Simulation summary

Mg2CdZn3O6 in P31m by GGA-PBEsol -> electron band mass 0.21 mₑ
monoclinic Ge1 N4 Si2 in Pm, neutral point defect V_{N} (site 4 of 8), 28-atom cell, from the pure elements by revPBE+D3(BJ) (remark: doubtful: it includes the strain energy of another functional's geometry) -> E_f 2.32 eV
MoAl2 in Cmmm, (010) surface, 6.1 Å film by GGA-PBE -> near-Fermi-level density of states (DOS, window half-width ≈ 0.2 eV) 0.871 states/eV per atom
monoclinic ordered GeS0.25Se0.75 in Pm by r2SCAN+rVV10 -> hole effective mass (harmonic mean over directions) 1.226 mₑ
BaNiS2 in P4/nmm, (100) surface, 6.5 Å film by GGA-PBEsol -> near-Fermi-level density of states (DOS, window half-width ≈ 0.2 eV) 0.703 states/eV per atom
orthorhombic Al1 La1 O3 in Imma by SevenNet-0 (machine-learned potential) -> cell volume per atom 11.1 Å^3/atom; vs experiment: Al1 La1 O3 (Pm-3m): volume 11.08 Å³/atom (diffraction)
orthorhombic Re1 W3(010) surface in Immm, 6.6 Å film by WC -> near-Fermi-level density of states (DOS, window half-width ≈ 0.2 eV) 0.793 states/eV per atom
NiCu5 in C2/m, (100) surface, 8.2 Å film by r²SCAN -> vacuum work function 4.86 eV